DFT results

* rhombohedral SnTi$_{2}$Se$_{6}$ (tin titanium selenide) (R-3): rev-vdW-DF2 volume 24 Å³ per atom
* WHf2S2Se4 (C2): r2SCAN+rVV10 calculated density 7.572 g/cm^3, nearest-neighbor distance averaged over all atoms 2.519 Å, lattice constant a 6.173 Å, b 10.65 Å, c-axis lattice parameter 6.145 Å, lattice parameter β (conventional cell) 90.11 degrees
* cubic NaSrAs (sodium strontium arsenide) (F-43m): CAM-B3LYP volume 31 Å³ per atom; vs experiment: NaSrAs (P-62m): volume 27.04 Å³/atom (diffraction)
* hexagonal Ba$_{2}$Mg$_{2}$Bi$_{2}$O (barium magnesium bismuth oxide) (P6$_{3}$/mmc): PET-OMat-S (machine-learned potential) bulk elastic modulus 34 GPa
* hexagonal TiPdP (titanium palladium phosphide) (P-62m), cell parameters taken from ScPdP: DFT-r2SCAN (remark: doubtful) ρ(300 K) 319 μΩ·cm
* ZrTiNi2Ge4 (P4mm), at 10 GPa: DFT-r2SCAN lowest zone-center optical phonon frequency (negative if imaginary) 108.4 cm⁻¹
* BeCd4Se2Te3 (Cm): SevenNet-l3i5 (machine-learned potential) formation energy -0.5 eV atom⁻¹
* Cs2RhClBr5 (I4mm): DFT-r2SCAN S-wave velocity of the polycrystalline material 1.082 km s⁻¹, elastic Debye temperature θ$_{D}$ 111.6 K
* CuAu-ordered copper gallium diselenide: B3PW91 volume 22 Å³ per atom; vs experiment: CuGaSe2 (I-42d): volume 21.76 Å³/atom (293 K, diffraction)
* rhombohedral Pb$_{4}$ZnS$_{3}$Se$_{2}$ (R3m): DFT-HSE06 (remark: without LO-TO splitting) ω$_{max}$(Γ) 245 cm⁻¹
* trigonal In$_{3}$BN$_{3}$P (P3m1), +2% (11-20) biaxial strain, out-of-plane dimension fixed: DFT-HSE06 calculated energy gap 0.0 eV
* tetragonal Zr$_{4}$Ni$_{4}$AlGaSb$_{2}$ (I-4): LDA+U calculated energy gap 0.2 eV
* hexagonal yttrium scandate (YScO$_{3}$) (P6$_{3}$/mmc): SCAN+rVV10 volume 13 Å³ per atom
* TiSiO4 (I-4m2): mTASK (remark: doubtful) harmonic mean of the directional hole effective masses 1.676 m0
* rhombohedral CuSiPS (R3m): DFT-r2SCAN average electron effective mass 0.33 m0
* BaMgC2N4 (P2/m): DFT-PBEsol highest zone-center phonon frequency of the computed cell 2094 cm⁻¹